DFT results

Formula  Space group  System  Theory  Remark  Result  lab value
corundum-type In2O3  R-3c  (10-11) surface, 4.6 Å film  PBE  -  specific surface energy 1.03 J/m2  -
AlInGa2Sb4  Pm  -  PBE  doubtful  G_VRH 23.40 GPa; aggregate Young's modulus Y (VRH) 59.40 GPa; VRH Poisson's ratio 0.269; theoretical Vickers hardness (H_v, empirical model) 3.534 GPa; v_L (polycrystal) 3.833 km s⁻¹; v_t (polycrystal) 2.155 km s⁻¹  -
Zr2CN (10-10) surface  R-3m  5.7 Å thick  PET-OMat-S (machine-learned potential)  -  specific surface energy 2.90 J/m2  -
WSeTe  P6_3mc  2D form, N = 2 layers  LDA  doubtful  electron affinity 3.60 eV  -
Sc3InN4 (100) surface  I4/mmm  9.0 Å thick  AM05  -  computed bandgap 1.20 eV  -
ilmenite CdTiO3  R-3  -  PBEsol  -  lattice parameter a 5.231 Å; lattice constant c 14.80 Å; D_calc 5.915 g/cm³; ⟨d_NN⟩ 1.945 Å; shortest interatomic distance d_min 1.879 Å  a = 5.26, c = 14.94 Å (E2_2 (ilmenite type)), density = 5.8 g/cm³ (ilmenite)
ZrTiAs2  P-6m2  Sn substituting for As (next to 6 Zr), 1 in 16  PBEsol  -  D(E) averaged from about 0.4 eV below to about 0.4 eV above E_F 0.443 states/eV per atom  -
Ge4TeS3  R3m  -  PBEsol  -  heat of formation -0.19 eV atom⁻¹  -
CdZnSSe (010) surface  Pmc2_1  21.1 Å thick  PBEsol  -  specific surface energy 0.39 J/m2  -
NiCuAl (010) surface  Cm  5.5 Å thick  r2SCAN  -  work function 4.34 eV  -
stannite Cu2CoSnS4  -  substitutional iron on the cobalt site (Fe_Co), substituted fraction x = 1/4  r2SCAN  -  net magnetic moment of the simulation cell (spin only) 1 μB; largest local spin magnetic moment μ_spin 3.199 μB  -
Li4AgCl5 (100) surface  I4/mmm  7.5 Å thick  HSE06  -  computed bandgap 4.61 eV  -
GeSi2N4 (010) surface  P2_1/m  5.9 Å thick  HSE03  -  electron affinity 4.20 eV  -
cubic BaF2  -  neutral interstitial lithium (Li_i), 24 atoms/cell  PBEsol  -  largest displacement of a host atom 0.405 Å  -
Si3Ge2Sn  Imm2  -  HSE06@PBE  -  computed E_g (direct) 0.863 eV  -
Ga2SeS  -  2D form  HSE06@PBE  doubtful  ionization energy 6.40 eV  -
CaF2-type CoSi2  -  -  PBEsol  -  volume 12.5 Å³/atom  volume = 12.87 Å³/atom (diffraction)
MoGeO4  Cmmm  (010) surface, 13.4 Å film  SevenNet-0 (machine-learned potential)  not the ground state  specific surface energy 0.66 J/m2  -
Rb2KF3  C2/c  -  r2SCAN  doubtful  harmonic mean of the directional hole effective masses 4.692 m_0  -
SnGeSb2Te5  Cm  -  PBE  -  volume 33.3 Å³/atom  -
PtNi4Al5 (110) surface  P4/mmm  8.2 Å thick  r2SCAN  -  D(E) averaged from about 0.2 eV below to about 0.2 eV above E_F 0.449 states/eV per atom  -
wurtzite GaN (10-10) surface  -  11.2 Å thick  PBEsol  doubtful: it includes the strain energy of another functional's geometry  specific surface energy 1.86 J/m2  -
NbCo2Al  P4/mmm  -  LDA  -  D(E) averaged from about 0.4 eV below to about 0.4 eV above E_F 0.806 states/eV per atom  -
Au2In3Sb  R3m  substitutional zinc on the gold site (Zn_Au) (next to 5 In and 3 Sb), substituted fraction x = 1/8  MACE-MPA-0 (machine-learned potential)  -  substitution energy 0.61 eV  -
CsI3  Pnma  S substituting for I (4-fold site), 1 in 24  PBEsol  -  net magnetic moment of the simulation cell (spin only) 0.999 μB; largest local spin magnetic moment μ_spin 0.205 μB  -
cubic BAs (110) surface  -  5.1 Å thick  r2SCAN  -  specific surface energy 1.63 J/m2  -
Zn2Mn3O8  P63mc  neutral O vacancy (next to 3 Mn and 1 Zn), 26-atom cell, from the pure elements  PBE  -  formation enthalpy 4.39 eV  -
HfZrSnSe6  P3m1  substitutional tellurium on the selenium site (Te_Se) (site 6 of 6), substituted fraction x = 1/24  PET-OMat-S+D3(BJ) (machine-learned potential)  -  substitution energy 0.79 eV  -
wurtzite InAs (10-10) surface  -  18.7 Å thick  PBE  doubtful: it includes the strain energy of another functional's geometry  specific surface energy 0.39 J/m2  InAs (F-43m): surface energy = 0.43 J/m² (single crystal, (110) face, indentation)
BiSbS3  C2/m  2D form, 1 monolayer  PBE+D3(BJ)  -  ionization energy 6.28 eV  -
1T-VS2  P-3m1  -  r2SCAN  -  computed bandgap 0.00 eV  -
Al4AsP2Sb  Amm2  -  PET-MAD-S 1.6 (machine-learned potential)  -  heat of formation -0.53 eV atom⁻¹  -